Ge1 Si1 (I-4m2, #119) (in the SiSn lattice) was studied in LDA, where its density of states within about 0.2 eV of the Fermi level equals 0.442 states/eV per atom and its mean Fermi velocity equals 11.71 10⁵ m/s.
Al1 Sr6 Zn1 (Cmmm, #65) was studied in BEEF-vdW, where its energy of formation equals -0.09 eV/atom.
Al4 As4 Ga1 In1 P2 (Cm, #8) was studied in LDA, where its volume equals 22.3 Å³/atom.
Ni2Co5Cu (Cmmm) was studied in PET-OMat-S (machine-learned potential), where its lowest optical phonon at the zone centre (negative if imaginary) equals 107.2 cm⁻¹.
Ag2 Cl6 Sn1 (R-3, #148) (-2% biaxial strain parallel to (0001)) was studied in rev-vdW-DF2, where its mean electron mass equals 0.49 m_e.
Mo1 Ta1 V4 (Cmmm, #65) was studied in TM, where its volume equals 14.5 Å³/atom.
CsAsO2 (P3121) was studied in r²SCAN, where its energy of formation equals -1.55 eV/atom.
Pb4 S1 Se2 Te1 (I-42m, #121) was studied in PBEsol, where its volume equals 39.5 Å³/atom.
Within PBEsol+DMFT, Fe1 Hf1 Zn4 (F-43m, #216) is found to have a largest lasting moment of a d shell in the paramagnet of 0.114 μB and a largest instantaneous moment of a d shell of 1.812 μB.
Au2 Sc1 Sn2 Y1 (P3m1, #156) was studied in r²SCAN, where its energy of formation equals -0.85 eV/atom.
Fe4Cd3Ge (P4/mmm) was studied in HSE06 (remark: doubtful: it relaxed to a cell whose proportions differ from the given one's by over 8%), where its calculated band gap equals 0.00 eV.
Co1 Li2 Mn1 (P4/mmm, #123) was studied in HSE06 (remark: doubtful), where its lowest optical phonon at the zone centre (negative if imaginary) equals 149.0 cm⁻¹.
C4H8N2Se4 (C2/m, #12) was studied in rVV10, where its lowest optical phonon at the zone centre (negative if imaginary) equals 28.76 cm⁻¹.
Pd2 Se6 Te1 (P-31m, #162) was studied in HSE06, where its shear modulus (Hill average) equals 19.51 GPa, its Young's modulus (Hill average) equals 51.05 GPa, its elastic constant C11 equals 118.0 GPa, its elastic constant C12 equals 45.85 GPa, its elastic constant C13 equals 41.28 GPa and its elastic constant C33 equals 32.72 GPa.
Fe1 Mg6 O2 S6 (I4/mmm, #139) was studied in r²SCAN, where its net moment equals 0.13 μB/atom.
NaZnSeH (R-3m) was studied in mBJ, where its calculated band gap equals 3.87 eV.
Within SevenNet-l3i5+D3(BJ) (machine-learned potential), C4H10N2O2 (Pnma, #62) (-0.8% biaxial strain parallel to (100)) is found to have an energy relative to the unstrained cell of 0.166 meV/atom and a mean in-plane stress, positive in tension of -0.337 GPa.
Within PET-OMat-S (machine-learned potential), Ge10 S1 Se1 Te8 (C2/m, #12) is found to have a volume of 26.5 Å³/atom.
Within HSE06, Nb1 Pd4 Ta1 (Cmmm, #65) (+2% biaxial strain parallel to (001)) is found to have a calculated band gap of 0.00 eV.
When C6H6N2OS2 (P21) at ambient pressure is measured, the volume is 11.79 Å³/atom (203 K, diffraction). C6H6N2OS2 (P21) (at 2 GPa) was studied in r2SCAN+D3(BJ), where its volume equals 10.1 Å³/atom.
Within r²SCAN, Cu2 Ir3 Pt1 (P4mm, #99) is found to have a density of states within about 0.2 eV of the Fermi level of 0.992 states/eV per atom.
Measurements on CsFeO2 (Pbca) find an ordered moment of 3.9 μB (for Fe, neutron powder diffraction). Within HSE06, cubic CsFeO2 (remark: not the ground state) is found to have a largest spin moment on one atom of 4.175 μB.
MgWCo4Ga2 (P4/mmm) was studied in LAK, where its density of states within about 0.2 eV of the Fermi level equals 0.509 states/eV per atom, its spin polarisation near the Fermi level equals -8.51 % and its largest spin moment on one atom equals 0.969 μB.
B1 Fe1 Y1 (P4/nmm, #129) was studied in MS1, where its density of states within about 0.2 eV of the Fermi level equals 0.503 states/eV per atom, its spin polarisation near the Fermi level equals -7.06 % and its largest spin moment on one atom equals 1.649 μB.